First-principles data

| compound | symmetry | case | method | remark | result | measured |
|---|---|---|---|---|---|---|
| trigonal ScZr$_2$N$_3$ | P$\bar{3}$m1 | - | r²SCAN | - | weighted surface energy of the Wulff shape 1.552 J m⁻²; Wulff area fraction of the main facet family 100 %; equilibrium crystal shape (ECS) flatness 1; elongation of the equilibrium crystal shape 1; sphericity (Wulff construction) 0.81; E$_{form}$ (5 nm NP) -1.872 eV atom⁻¹ | - |
| Zn2Sb2O7 | C2/c | - | r²SCAN | - | ρ 5.18 g/cm³; E$_{hull}$ (compound itself excluded from the hull) 177 meV atom⁻¹; cohesive energy per atom 3.97 eV atom⁻¹ | - |
| triclinic CuV$_2$O$_6$ | P$\bar{1}$ | - | HSE06 | the magnetic order is undecided | maximum local moment m$_{max}$ 0.76 μB; saturation magnetization 0.10 T | ordered moment 0.7 μB (triclinic, for Cu, 0 K, powder neutron diffraction with NMR extrapolation) |
| monoclinic KAlTe$_2$ | C2/c | - | r2SCAN+rVV10 | - | ρ 3.79 g/cm³; E$_{hull}$ (compound itself excluded from the hull) 10 meV atom⁻¹; cohesive energy per atom 3.36 eV atom⁻¹ | - |
| orthorhombic Ag$_2$SnTe$_2$S | Cmc2$_1$ | - | r²SCAN | - | bulk elastic modulus 43 GPa | - |
| InSbSe | Pbam | - | HSE06 | - | theoretical E$_{gap}$ 1.1 eV | - |
| parkerite-type Pd$_3$Bi$_2$Se$_2$ | - | - | r²SCAN | - | ρ 9.52 g/cm³; E$_{hull}$ (compound itself excluded from the hull) -1 meV atom⁻¹; cohesive energy per atom 3.51 eV atom⁻¹; density of states at the Fermi level 0.28 per eV per atom | - |
| α-Al2O3 | R-3c | - | an optimally tuned hybrid | - | theoretical E$_{gap}$ 9.8 eV | band gap 8.7 eV (α, single crystal) |
| Ca2InPN4 | Pmn21 | - | HSE06 | - | cell volume per atom 14 A^3/atom | - |
| rhombohedral Ag$_8$Ga$_7$TiO$_{16}$ | R$\bar{3}$m | - | HSE06 | - | cell volume per atom 12 A^3/atom | - |
| (10$\bar{1}$)-oriented monoclinic Ba$_2$Cu$_2$Cd$_2$S$_5$ surface | C2/m | - | r2SCAN+rVV10 | - | surface energy γ 0.5 J m⁻² | - |
| monoclinic U$_2$O$_5$ | C2/c | - | r²SCAN | - | volume increase of the Li-filled structure relative to the unfilled host 1.6 %; mean lithium intercalation potential 1.74 V; mean lithium binding energy at interstitial sites 1.74 eV; incorporated Li content x (atoms/f.u.) 0.5; energy of the Li-filled structure relative to competing phases 40 meV atom⁻¹ | - |
| trigonal SrCd$_2$Cl$_6$ | P$\bar{3}$1m | - | r2SCAN+rVV10 | - | energy of the self-trapped hole level above the valence band maximum 2.67 eV; self-trapping energy of the hole polaron 0.91 eV; activation energy for hole hopping 0.148 eV | - |
| tetragonal PtCrSbO$_6$ | P4$_2$nm | - | r2SCAN+U | - | theoretical smallest direct gap 1.57 eV; theoretical energy gap including spin-orbit interaction 1.53 eV | - |
| Zr6F | P-31m | no spin | r²SCAN | - | formation energy -0.6 eV atom⁻¹ | - |
| (0001)-oriented rhombohedral PbZrO$_3$ surface | R$\bar{3}$ | - | r2SCAN+rVV10 | - | surface energy γ 0.2 J m⁻² | - |
| cubic AgPt$_5$Se$_8$ | F$\bar{4}$3m | - | r²SCAN | - | ρ 9.46 g/cm³; E$_{hull}$ (compound itself excluded from the hull) 85 meV atom⁻¹; cohesive energy per atom 4.01 eV atom⁻¹; density of states at the Fermi level 0.38 per eV per atom | - |
| NaSrAs | P-62m | - | r²SCAN | - | magnetic moment per atom 0.0 μB per atom | - |
| orthorhombic Y$_2$Cu$_5$Al$_5$ | Pmmm | - | RPBE | - | RPBE adsorption energy of O -2.20 eV; energy of adsorption of NH$_2$ (GGA-RPBE) -0.85 eV; RPBE adsorption energy of O relative to that of NH$_2$ -1.35 eV | - |
| CuInSnSe4 | I-4 | - | r2SCAN+rVV10 | - | formation energy -0.5 eV atom⁻¹ | - |
| monoclinic Tl$_2$(SeO$_3$)$_3$ | P2$_1$/c | - | r²SCAN | - | high-frequency dielectric constant ε$_∞$ (r2SCAN) 3.83 | - |
| tetragonal Ag₂MgSiTe₄ | I-42m | - | r2SCANh | - | theoretical E$_{gap}$ 1.5 eV | - |
| rhombohedral Ga$_2$S$_3$ | R$\bar{3}$m | - | HSE06+D3 | - | cell volume per atom 18 A^3/atom | Ga2S3 (Cc): volume 21.34 Å³/atom (294 K, diffraction) |
| Ru4Al3B2 | P4/mmm | (210) surface | r²SCAN | - | surface energy γ 2.6 J m⁻² | - |